crystal & symmetry & case & functional & remark & result & experiment \\
\hline
Ra$_{2}$Sr$_{4}$NiPdO$_{10}$ & #12 & - & PBEsol & - & density 7.002 g/cm3; mean distance to the closest neighbouring atom 2.179 Å; unit-cell edge length a 7.106 Å; b-axis lattice constant 11.54 Å; lattice parameter c 7.108 Å; conventional unit cell angle β 113.4 ° & - \\
Ba$_{2}$Se$_{3}$ & #109 & (110)-oriented surface, 12.8 Å thick layer & mBEEF & - & ionization potential 5.1 eV & - \\
V$_{3}$Mo$_{4}$ & #139 & (100)-oriented surface, 4.6 Å thick layer & HSE06 & - & work function Φ 3.9 eV & - \\
willemite (Zn$_{2}$SiO$_{4}$) & - & Au$_\text{Zn}$ (site 1 of 2), 1 out of 12 & r2SCAN+D3(BJ) & - & net spin magnetic moment per cell 1 Bohr magnetons; largest single-site spin moment (m$_{max}$) 0.363 Bohr magnetons & - \\
MgHf2In3 & Cmmm & (100) surface, 8.3 Å film & r2SCAN+SOC & doubtful: it includes the strain energy of another functional's geometry & surface energy 1.5 J/m² & - \\
Hf2TiSe6 & P-31m & sheet, 4 layers & rVV10 & - & conduction band minimum below the vacuum level 5.4 eV & - \\
InGeTe$_{3}$ & #162 & nanosheet, 1 layer thick & LDA & doubtful & directionally averaged hole effective mass (harmonic mean) 0.231 m_e & - \\
LiH$_{3}$NI & #4 & neutral v$_\text{H}$ (site 1 of 3), 24-atom supercell & HSE06+D3(BJ) & doubtful & theoretical maximum gap around the Fermi energy 2.554 eV & - \\
BaAsP$_{2}$ & #2 & - & r2SCAN & - & electron band mass 0.44 m_e & - \\
MgGaAlS$_{3}$Te & #1 & - & PBEsol+D3(BJ) & - & electron band mass 0.40 m_e & - \\
Cs$_{2}$PdSb$_{2}$ & #63 & (010)-oriented surface, 22.6 Å thick layer & HISS & - & conduction band minimum below the vacuum level 1.3 eV & - \\
TiSi & Cmmm & (100) surface, 16.2 Å film & PBEsol & - & surface energy 1.7 J/m² & - \\
Hf$_{5}$Te$_{4}$ & #87 & (101)-oriented surface, 14.1 Å thick layer & r2SCAN & - & electronic density of states near the Fermi level (within about 0.2 eV) 0.602 states/eV per atom & - \\
Zr$_{3}$SiGe$_{2}$ & #15 & - & HSE06 & - & theoretical band gap 0.0 eV & - \\
KB$_{2}$SbO$_{6}$ & #148 & Mo$_\text{Sb}$, 1 out of 4 & HSE06 & - & theoretical maximum gap around the Fermi energy 2.145 eV; theoretical electronic gap between occupied and empty levels 2.145 eV; net spin magnetic moment per cell 1 Bohr magnetons; largest single-site spin moment (m$_{max}$) 0.629 Bohr magnetons & - \\
KAgHfS$_{3}$ & #63 & - & HSE06 & - & mean atomic volume 23 Å^3/atom & - \\
Ge$_{5}$Si & #11 & (010)-oriented surface, H-terminated 8.0 Å slab & PBEsol & - & ionization potential 4.4 eV & - \\
In$_{6}$P$_{4}$AsSb & #156 & neutral Sb$_\text{In}$ (site 5 of 6), pure-element reservoirs, 36-atom supercell & LDA & doubtful: it includes the strain energy of another functional's geometry & formation enthalpy 1.8 eV & - \\
high-pressure hexagonal Li$_{2}$CO$_{3}$ & - & - & HSE06 & - & theoretical maximum gap around the Fermi energy 5.870 eV; theoretical electronic gap between occupied and empty levels 5.870 eV & Li2CO3 (C2/c): optical gap 7.5 eV (roughly, between 7.1 and 7.6 eV by the onset's assumed shape, at 295 K, by reflection electron energy loss spectroscopy) \\
pyrite-type PtO$_{2}$ & - & (001)-oriented surface, 4.9 Å thick layer & PBEsol & - & surface energy 1.3 J/m² & - \\
Nb2WMo6 & C2/m & (100) surface, 12.1 Å film & MACE-MPA-0 (machine-learned potential) & - & surface energy 3.2 J/m² & - \\
CuPtSb & #216 & (110)-oriented surface, 10.7 Å thick layer & r2SCAN & - & work function Φ 4.8 eV & - \\
Zr2Zn3In3 & Pmmm & Hf substituting for Zr, 1 in 8 & HSE06 & - & electronic density of states near the Fermi level (within about 0.4 eV) 0.240 states/eV per atom & - \\
BiSbSi$_{3}$S$_{9}$ & #173 & - & HSE06 & - & theoretical band gap 2.9 eV & - \\